[optB88-vdW] GeSi4C5 (space group R3m): DOS within ~0.2 eV of EF = 0.168 states/eV per atom
[DFT (PBE)] PbSi6C7 (space group R3m): formation enthalpy = 0.1 eV atom⁻¹
[DFT (PBEsol)] O₁₀SbTa₃ (space group Pmm2): me* = 0.61 m_e
[PET-OMat-S+D3(BJ) (machine-learned potential)] β-N₄Si₃, +1% biaxial strain in the (10-10) plane: atomic volume = 11 Å³ per atom; vs measured: unstrained N4Si3 (P63/m): volume = 10.42 Å³/atom (diffraction)
[DFT (PBEsol)] Ni₃Ru₄ (space group I4/mmm): formation enthalpy = 0.1 eV atom⁻¹
[vdW-DF-cx] Au (space group Fm-3m): DOS within ~0.2 eV of EF = 0.276 states/eV per atom, average Fermi velocity = 13.77 10⁵ m/s, Hill shear modulus = 38.80 GPa, Hill Young's modulus EH = 109.0 GPa, elastic stiffness c11 = 213.5 GPa, elastic stiffness c12 = 176.8 GPa; vs measured: shear modulus = 27 GPa (approximate value), Young's modulus = 74.5 GPa (fcc), C11 = 196 GPa (single crystal), C12 = 157 GPa (single crystal, 298 K, adiabatic)
[DFT (PBE)] Ge₃O₈Si (space group C2), +3% uniaxial strain along [100]: hole effective mass (harmonic mean over directions) = 3.008 m_e, total energy per atom referenced to zero strain = 1.633 meV/atom, uniaxial stress (+ tensile, − compressive) = 1.244 GPa
[PET-OMat-S (machine-learned potential)] GaInPSb (space group Cm), -2.4% uniaxial strain along [001]: atomic volume = 28 Å³ per atom
[DFT (r2SCAN)] F₄KNaNi (space group Fmm2), +2% biaxial strain in the (110) plane, other dimensions held: magnetic moment = 0.0 μ_B/atom
[DFT (PBE)] CuGaTe2 (space group C2/m) (remark: doubtful: it relaxed to a cell whose proportions differ from the given one's by over 8%): calculated band-gap energy = 0.0 eV; vs measured: CuGaTe2 (chalcopyrite, I-42d): band gap = 1.24 eV (direct)
[optB88-vdW] GaAlP2 (space group P3m1), -0.75% uniaxial strain along [11-20]: me* = 0.36 m_e
[PBE+D3(BJ)] alpha-CsI₃Pb: atomic volume = 51 Å³ per atom; vs measured: CsI3Pb (Pnma): volume = 44.39 Å³/atom (293 K, diffraction)
[PBE+D3(BJ)] MoS₄W (space group P-6m2), +3.6% uniaxial strain along [0001]: minimum optical phonon frequency ω_min at the Γ point (imaginary modes negative) = 24.84 cm^-1, direction-averaged optical dielectric constant = 11.45
[r2SCAN0] BaO₆PbSn₂ (space group P4/mmm): calculated band-gap energy = 4.0 eV
[MACE-MPA-0 (machine-learned potential)] AlAs₃In₂ (space group Pm): atomic volume = 27 Å³ per atom
[DFT (r2SCAN)] Hf₃Se₈Zr, nanosheet, +6% uniaxial strain along a shortest lattice vector, other dimensions held (remark: doubtful: differences from other cells or methods may come from unequal k-meshes, smearings or other settings): me* = 0.38 m_e